First-principles data

* Bi₂Sb₂S₃Te₃ (No. 8): LAK (remark: doubtful: it includes the strain energy of another functional's geometry) ΔH_f -0.10 eV per atom
* copper antimony ditelluride (CuSbTe₂) (No. 160): PBEsol ΔH_f 0.13 eV per atom
* LuInGa₂O₆ (No. 164): PBE (remark: doubtful: it includes the strain energy of another functional's geometry) ΔH_f -2.21 eV per atom
* alpha-gallium sesquioxide (No. 167): LDA ΔH_f -2.13 eV per atom; vs observed: Ga2O3 (β, C2/m): formation enthalpy -260.3 kcal/mol (298 K)
* iron orthovanadate (FeVO₄) (No. 65): PBE (remark: doubtful: it includes the strain energy of another functional's geometry) ΔH_f -1.77 eV per atom; vs observed: FeVO4 (P-1): formation enthalpy -277.72 kcal/mol (298 K)
* germanium(II) telluride (GeTe) (No. 62): rVV10 ΔH_f -0.11 eV per atom; vs observed: GeTe (R3m): formation enthalpy -49.5 kJ/mol (powder, 298 K)
* mercury gallium sulfide (HgGa₂S₄) (No. 39): PET-MAD-S 1.6+D3(BJ) (machine-learned potential) ΔH_f -0.74 eV per atom
* Zr₂GeO₆ (No. 139): SevenNet-l3i5 (machine-learned potential) ΔH_f -2.48 eV per atom
* SnSi₃Ge₄ (No. 156): rSCAN (remark: doubtful: it includes the strain energy of another functional's geometry) ΔH_f 0.09 eV per atom
* zinc metasilicate (ZnSiO₃) (No. 12): MACE-MPA-0 (machine-learned potential) ΔH_f -2.18 eV per atom; vs observed: ZnSiO3 (phase not stated): formation enthalpy -1260 kJ/mol (298 K)
* indium monoantimonide (InSb) (No. 59): PBE ΔH_f 0.00 eV per atom; vs observed: InSb (F-43m): formation enthalpy -30.5 kJ/mol, or -0.158 eV/atom
* MgZnBiI (P3m1): PBE+D3 ΔH_f -0.21 eV per atom
* Mg₄CdSnO₆ (No. 164): PBE ΔH_f -1.96 eV per atom
* Ga3AlO6 (R32), R32 order with 50% unlike pairs: revPBE (remark: doubtful: it includes the strain energy of another functional's geometry) ΔH_f -1.91 eV per atom
* Li₃BiTe₃ (No. 161): PBEsol ΔH_f -0.65 eV per atom
* Pb₂ZnSe₃ (No. 164): PBE ΔH_f -0.47 eV per atom
* NiIn₂ (No. 139): SevenNet-0 (machine-learned potential) ΔH_f -0.08 eV per atom
* Cd7Si (P4/mmm): r²SCAN ΔH_f 0.17 eV per atom
* Mn₂Fe₂CoNi₃ (No. 99): PBEsol (remark: doubtful) ΔH_f 0.01 eV per atom
* WC-type tantalum(IV) carbide: PBE ΔH_f -0.24 eV per atom; vs observed: TaC (cubic face-centered, Fm-3m): formation enthalpy -0.737 eV/atom
* Cu2CdSnO4 (C2/m): revTPSS (remark: doubtful: it includes the strain energy of another functional's geometry) ΔH_f -0.95 eV per atom
* PbSrPt₂O₆ (No. 187): SevenNet-l3i5 (machine-learned potential) ΔH_f -0.98 eV per atom
* KBa₃Cr₈As₈ (No. 2): PBE ΔH_f -0.45 eV per atom
* Sr₂RuPbO₆ (No. 123): MACE-MPA-0 (machine-learned potential) ΔH_f -1.79 eV per atom